First-principles data

SevenNet-l3i5+D3(BJ) (machine-learned potential) run on ZnCd₃Se₄ in No. 121 finished: mean atomic volume = 24.4 Å^3/atom
LDA run on HgSO4 in Pmn21 finished: mean atomic volume = 12.3 Å^3/atom [experiment: volume 12.65 Å³/atom (diffraction)]
PET-OMAD-S (machine-learned potential) run on 4H-zinc sulfide finished: mean atomic volume = 19.2 Å^3/atom [experiment: volume 19.81 Å³/atom (4-layer polytype, diffraction)]
PBE+D3(BJ) run on Bi₂InSbS₆ in No. 8 finished: mean atomic volume = 23.6 Å^3/atom
MACE-MPA-0 (machine-learned potential) run on zincblende magnesium selenide finished: mean atomic volume = 27.1 Å^3/atom
PBEsol run on Hf₂PbSi₃N₈ in No. 5 finished: mean atomic volume = 11.8 Å^3/atom
PBEsol run on delta-AuSn in No. 194 finished: mean atomic volume = 22.6 Å^3/atom [experiment: volume 22.35 Å³/atom (diffraction)]
MACE-MPA-0 (machine-learned potential) run on Au₂Ni₃Sn₂ in No. 12 finished: mean atomic volume = 17.4 Å^3/atom
PBE run on HZO in No. 65 finished: mean atomic volume = 12.9 Å^3/atom
PBE run on BaSrHf₂O₆ in No. 123 finished: mean atomic volume = 14.5 Å^3/atom
r2SCAN run on In₂Al₂P₃As in No. 35 finished: mean atomic volume = 23.6 Å^3/atom
MACE-MPA-0 (machine-learned potential) run on LiCuBi₂O₆ in No. 155 finished: mean atomic volume = 13.3 Å^3/atom